Calculated properties

Compound, Space group, System, Method, Remark, Highest Γ-point phonon frequency [1/cm], experimental value
tetragonal Ga2 Se2 Te1, No. 109, "(110) plane strained biaxially by -4.5%, remaining dimensions unchanged", PET-MAD-S 1.6 (machine-learned potential), without LO-TO splitting, 300, -
rhombohedral rubidium hexachlorozirconate (Rb2ZrCl6), No. 148, +1.2% equibiaxial strain in (11-20), PET-MAD-S 1.6+D3(BJ) (machine-learned potential), without LO-TO splitting, 331, -
tetragonal Pd2 Re1 Ti3, No. 123, in the Ti3ReNi2 lattice, HSE06, without LO-TO splitting, 343, -
orthorhombic ordered Cs0.5K0.5S, No. 44, -, r2SCAN, without LO-TO splitting, 481, -
hexagonal Pd1 Pt1, No. 187, -, PET-OMAD-S (machine-learned potential), without LO-TO splitting, 209, -
AlN, Fm-3m, -3.6% biaxial strain in the (001) plane, r2SCAN, without LO-TO splitting, 619, "AlN (F-43m): highest zone-centre phonon 646 cm⁻¹ (film, infrared spectroscopic ellipsometry)"
tetragonal Mg1 Pb4 Se4 Te1, No. 87, in the Pb4CdTeSe4 lattice, PET-OMAD-S (machine-learned potential), without LO-TO splitting, 160, -
tetragonal As1 Au1 O4, No. 82, -, PET-MAD-S 1.6 (machine-learned potential), without LO-TO splitting, 814, -